{"compound": "LaPtPb2Si", "space_group": "I4mm", "method": "r2SCAN+SOC", "atomic volume [Å^3/atom]": 24.6}
{"compound": "C6H6N4O2", "space_group": "P-1", "system": "+2% biaxial strain parallel to (100)", "measured": "unstrained C6H6N4O2 (P-1): volume = 9.31 Å³/atom (153 K, diffraction)", "method": "SevenNet-0+D3(BJ) (machine-learned potential)", "atomic volume [Å^3/atom]": 9.6}
{"compound": "SnPb4S5", "space_group": "R-3m", "method": "r2SCAN", "atomic volume [Å^3/atom]": 26.2}
{"compound": "NbS3Se5W3", "space_group": "P3m1", "system": "under 1 GPa", "method": "r2SCAN+D3(BJ)", "atomic volume [Å^3/atom]": 19.4}
{"compound": "CsCl-type PtTi", "system": "under 16 GPa", "measured": "PtTi (Pm-3m) at ambient pressure: volume = 16.26 Å³/atom (diffraction)", "method": "HSE06", "atomic volume [Å^3/atom]": 14.7}
{"compound": "CdPb4S5", "space_group": "I4/mmm", "system": "+1% uniaxial deformation along [100]", "method": "r2SCAN", "atomic volume [Å^3/atom]": 25.8}
{"compound": "Zr6CuBi2", "space_group": "P-62m", "method": "PBEsol", "atomic volume [Å^3/atom]": 21.8}
{"compound": "S3Se3Sn2Ti", "space_group": "R3", "method": "rev-vdW-DF2", "atomic volume [Å^3/atom]": 23.8}
{"compound": "Nb3S", "space_group": "Pm-3n", "method": "r2SCAN", "atomic volume [Å^3/atom]": 16.1}
{"compound": "Ba2CuPt3Sn4", "space_group": "P-4m2", "system": "+4.5% uniaxial deformation along [001]", "method": "HSE06", "atomic volume [Å^3/atom]": 24.4}
{"compound": "AlCuO5Sc2", "space_group": "P3m1", "method": "BEEF-vdW", "remark": "doubtful: it relaxed to a cell whose proportions differ from the given one's by over 8%", "atomic volume [Å^3/atom]": 12.7}
{"compound": "Cl6PtSr", "space_group": "R-3m", "method": "r2SCAN+D3(BJ)", "atomic volume [Å^3/atom]": 25.6}
{"compound": "MgCu4P2", "space_group": "R-3m", "system": "+1% uniaxial strain along [11-20]", "method": "PBEsol", "atomic volume [Å^3/atom]": 13.4}
{"compound": "CuMn3Ni2", "space_group": "P3m1", "method": "PET-OMat-S (machine-learned potential)", "atomic volume [Å^3/atom]": 10.9}
{"compound": "ordered In0.125Al0.875As0.875Sb0.125", "space_group": "Cm", "method": "r2SCAN", "atomic volume [Å^3/atom]": 24.2}
{"compound": "OSnZn3", "space_group": "Pm-3m", "method": "SevenNet-0 (machine-learned potential)", "atomic volume [Å^3/atom]": 16.1}
{"compound": "GaNiO6Sn2", "space_group": "R3", "method": "PBEsol", "atomic volume [Å^3/atom]": 11.3}
{"compound": "BiNbO4", "space_group": "I41/a", "measured": "BiNbO4 (P-1): volume = 13.55 Å³/atom (diffraction)", "method": "optB88-vdW", "atomic volume [Å^3/atom]": 13.9}
{"compound": "ordered GaSe0.75S0.25", "space_group": "Cm", "system": "Cm configuration, 44% heteroatomic pairs", "method": "r2SCAN+D3(BJ)-ATM", "atomic volume [Å^3/atom]": 24.0}
{"compound": "Ba2BiLuO6", "space_group": "R-3", "method": "HSE06", "atomic volume [Å^3/atom]": 15.5}
{"compound": "MnO6Sr2W", "space_group": "P21/c", "measured": "volume = 12.92 Å³/atom (diffraction)", "method": "HSE06", "remark": "not the ground state", "atomic volume [Å^3/atom]": 12.9}
{"compound": "α-Li3Sb", "measured": "volume = 19.88 Å³/atom (diffraction)", "method": "LDA", "atomic volume [Å^3/atom]": 18.3}
{"compound": "CSiTiW", "space_group": "R3m", "system": "+2.4% biaxial strain parallel to (0001)", "method": "r2SCAN", "atomic volume [Å^3/atom]": 13.3}
{"compound": "Rb2LiCrI6", "space_group": "P-3m1", "method": "WC", "atomic volume [Å^3/atom]": 37.4}
{"compound": "MnTa4", "space_group": "I4/m", "method": "HISS", "atomic volume [Å^3/atom]": 16.7}
{"compound": "GaMnSi", "space_group": "Pnma", "method": "MACE-MPA-0 (machine-learned potential)", "atomic volume [Å^3/atom]": 12.4}
{"compound": "AgBaCu2", "space_group": "R-3m", "method": "PET-OMat-S (machine-learned potential)", "atomic volume [Å^3/atom]": 24.2}
{"compound": "alpha-Cl6W", "system": "under 6 GPa", "measured": "Cl6W (R-3) at ambient pressure: volume = 25.50 Å³/atom (diffraction)", "method": "PET-OMat-S+D3(BJ) (machine-learned potential)", "atomic volume [Å^3/atom]": 20.5}
{"compound": "MgScPdNi", "space_group": "F-43m", "method": "r2SCAN", "atomic volume [Å^3/atom]": 15.9}
{"compound": "Al3In4Sb7", "space_group": "R3m", "system": "R3m configuration, 43% heteroatomic pairs", "method": "HSE06", "atomic volume [Å^3/atom]": 32.5}
{"compound": "Fe5MnNi6", "space_group": "Cmmm", "method": "r2SCAN", "atomic volume [Å^3/atom]": 11.3}
{"compound": "CoNiRu2Si4Sr4", "space_group": "Fmm2", "method": "PBEsol", "atomic volume [Å^3/atom]": 22.9}